Simulation summary

ordered Sn0.5Ge0.25Si0.25 in P3m1, No. 156, +3% uniaxial deformation along [0001], cell otherwise fixed; DFT-LDA; density of electronic states g(E) within roughly 0.2 eV on either side of the Fermi level 0.235 states/eV per atom; uniaxial tensile stress (negative in compression) 3.294 GPa
Zr2HfCN2 in P3m1, No. 156; DFT (PBEsol); lattice constant a 3.236 Å; lattice parameter c 7.918 Å; density 9.271 g/cm³; mean nearest-neighbour distance 2.275 Å
ordered InTe0.25Se0.625S0.125, isolated sheet; PBE+rVV10L; valence band maximum below the vacuum level 5.8 eV
MgB2TiO6 in R-3, No. 148; DFT (PBE); incompressibility 141 GPa
Cd3B2Ge3C2 in P-6m2, No. 187, P = 6 GPa; SCAN; density of electronic states g(E) within roughly 0.2 eV on either side of the Fermi level 0.303 states/eV per atom
GaAlN2 in Pmn21; DFT (PBEsol); average volume per atom 11 A^3/atom
ZnPb2F6 in I4/mmm, No. 139, P = 2.5 GPa; rVV10; average volume per atom 14 A^3/atom
LiAuF6 in R-3; GW (G0W0@PBE); calculated lowest direct band-gap energy E_dir 5.464 eV
rutile titanium(IV) oxide, -1.2% [001] uniaxial strain; Buckingham (force field); average volume per atom 10 A^3/atom; vs lab value: unstrained TiO2 (P42/mnm): volume 10.38 Å³/atom (diffraction)
CdNiMn2 in P4/mmm, No. 123, with the lattice vectors of Mn2NiAg; vdW-DF2; net magnetic moment μ 2.0 μB per atom
Ni2RuScO6 in R3, No. 146; rSCAN (remark: not the ground state; doubtful); average volume per atom 10 A^3/atom
ordered CdS0.25Se0.25Te0.5 in Pm, No. 6; r2SCAN meta-GGA; density 5.463 g/cm³; mean nearest-neighbour distance 2.656 Å; lattice constant a 7.265 Å; lattice parameter b 4.447 Å; lattice parameter c 7.676 Å; interaxial angle β in the conventional cell 90.07 degrees